DFT results

| crystal | symmetry | case | measured | functional | result |
|---|---|---|---|---|---|
| RbCl2 | I4/mmm | - | - | r²SCAN+rVV10 | calculated largest energy gap near the Fermi level 2.569 eV; calculated energy of the lowest unoccupied state relative to the highest occupied state 2.569 eV |
| monoclinic RbC3O3 | #12 | neutral C vacancy (V_C) (site 2 of 2), 28-site supercell | - | PBEsol+D3 | calculated largest energy gap near the Fermi level 2.066 eV; calculated energy of the lowest unoccupied state relative to the highest occupied state 0.660 eV |
| cubic Fr2NaRhF6 | #225 | O incorporated on the F sublattice (O_F), site fraction 1/18 | - | HISS | calculated largest energy gap near the Fermi level 2.700 eV; calculated energy of the lowest unoccupied state relative to the highest occupied state 0.000 eV; total spin moment m_s of the cell 1 μ_B; largest local magnetic moment (spin contribution) 0.650 μ_B |
| double perovskite Ca2FeOsO6 | - | neutral antisite Ca on the Fe sublattice (Ca_Fe), 40-site supercell | undoped Ca2FeOsO6 (P21/c): band gap = 1.2 eV | HISS | calculated largest energy gap near the Fermi level 0.922 eV; calculated energy of the lowest unoccupied state relative to the highest occupied state 0.922 eV; total spin moment m_s of the cell 26 μ_B; largest local magnetic moment (spin contribution) 4.250 μ_B |